When a Cd atom occupying a Fe lattice site (CdFe) in CuFeI4 (space group C2, no. 5) (1 of 6 replaced) is calculated with r2SCAN+rVV10, the theoretical largest spacing between adjacent energy levels near the Fermi level is 0.704 eV and the theoretical highest occupied to lowest unoccupied eigenvalue gap is 0.000 eV.

Measurements on CdZn3O4 (alloy, P63mc) find a band gap of 2.46 eV (film, near-band-edge luminescence). When a neutral Cd interstitial in CdZn3O4 (space group P21) (32-atom cell) is calculated with DSH, the theoretical largest spacing between adjacent energy levels near the Fermi level is 1.432 eV and the theoretical highest occupied to lowest unoccupied eigenvalue gap is 1.432 eV.

When NaGaGeO4 (space group I-4) is calculated with vdW-DF3-opt1, the theoretical largest spacing between adjacent energy levels near the Fermi level is 3.359 eV and the theoretical highest occupied to lowest unoccupied eigenvalue gap is 3.359 eV.

We ran B1WC on ScSb3Se3Te3 (space group Cm, no. 8) and found that its theoretical largest spacing between adjacent energy levels near the Fermi level is 0.896 eV and its theoretical highest occupied to lowest unoccupied eigenvalue gap is 0.896 eV.

When BaLa2Te4 (space group Cmcm, no. 63) is calculated with HSEsol, the theoretical largest spacing between adjacent energy levels near the Fermi level is 1.198 eV and the theoretical highest occupied to lowest unoccupied eigenvalue gap is 1.198 eV.

When PbSnSTe (space group P1, no. 1) is calculated with DFT-r2SCAN, the theoretical largest spacing between adjacent energy levels near the Fermi level is 0.324 eV and the theoretical highest occupied to lowest unoccupied eigenvalue gap is 0.324 eV.

We ran DFT-HSE06 on Tl2PbHfS4 (space group C2/c, no. 15) and found that its theoretical largest spacing between adjacent energy levels near the Fermi level is 1.427 eV and its theoretical highest occupied to lowest unoccupied eigenvalue gap is 1.427 eV.

We ran DFT (LDA) on Cu2ZnGeTe4 (space group I-4, no. 82) and found that its theoretical largest spacing between adjacent energy levels near the Fermi level is 0.252 eV and its theoretical highest occupied to lowest unoccupied eigenvalue gap is 0.000 eV.

We ran DFT-HSE06 on In substituting for V in TaVO5 (space group Pnma) (1 in 4) and found that its theoretical largest spacing between adjacent energy levels near the Fermi level is 1.480 eV, its theoretical highest occupied to lowest unoccupied eigenvalue gap is 1.158 eV, its net spin magnetization integrated over the cell is 2 μ_B and its largest single-site spin moment (m_max) is 0.709 μ_B.

When undoped GaN (β, F-43m) is measured, the band gap is 3.23 eV (300 K, direct). We ran DD-r2SCANH on a Pt atom occupying a Ga lattice site (PtGa) in zinc-blende gallium(III) nitride (space group F-43m, no. 216) (1 of 27 replaced) and found that its theoretical largest spacing between adjacent energy levels near the Fermi level is 2.124 eV, its theoretical highest occupied to lowest unoccupied eigenvalue gap is 2.124 eV, its net spin magnetization integrated over the cell is 3 μ_B and its largest single-site spin moment (m_max) is 1.216 μ_B.

When a Zr atom occupying a Ti lattice site (Zr_Ti) in TiVO3 (space group R-3, no. 148) (1 of 8 replaced) is calculated with DFT-HSE06, the theoretical largest spacing between adjacent energy levels near the Fermi level is 1.772 eV, the theoretical highest occupied to lowest unoccupied eigenvalue gap is 1.772 eV, the net spin magnetization integrated over the cell is 0.000 μ_B and the largest single-site spin moment (m_max) is 2.257 μ_B.

We ran sX-LDA on GeAs2Te4 (space group R-3m, no. 166) and found that its theoretical largest spacing between adjacent energy levels near the Fermi level is 0.443 eV and its theoretical highest occupied to lowest unoccupied eigenvalue gap is 0.443 eV.

When an O atom occupying a Cl lattice site (OCl) (4-fold site) in rubidium silver bismuth chloride (Rb2AgBiCl6) (space group I4/m, no. 87) (1 of 18 replaced) is calculated with DFT-HSE06 (remark: doubtful), the theoretical largest spacing between adjacent energy levels near the Fermi level is 2.530 eV.

When a neutral Se vacancy defect (VSe) (site 4 of 4) in Cd5HgSe4Te2 (space group Cm, no. 8) (36-atom host supercell) is calculated with DFT-HSE06, the theoretical largest spacing between adjacent energy levels near the Fermi level is 1.273 eV and the theoretical highest occupied to lowest unoccupied eigenvalue gap is 1.273 eV.

Experiment gives undoped NbS3 (P-1) a band gap of 1.0 eV (photoconduction edge). We ran N12 on a Mo atom occupying a Nb lattice site (MoNb) (site 1 of 2) in niobium trisulfide-I (space group P-1, no. 2) (1 of 8 replaced) (remark: doubtful) and found that its theoretical largest spacing between adjacent energy levels near the Fermi level is 0.205 eV.

We ran DFT-HSE06 on a Nb atom occupying a Sn lattice site (NbSn) (site 1 of 3) in HfSn3O8 (space group Cm, no. 8) (1 of 9 replaced) (remark: doubtful: a missing or small moment may come from starting with too little spin, or none) and found that its theoretical largest spacing between adjacent energy levels near the Fermi level is 4.067 eV and its theoretical highest occupied to lowest unoccupied eigenvalue gap is 0.000 eV.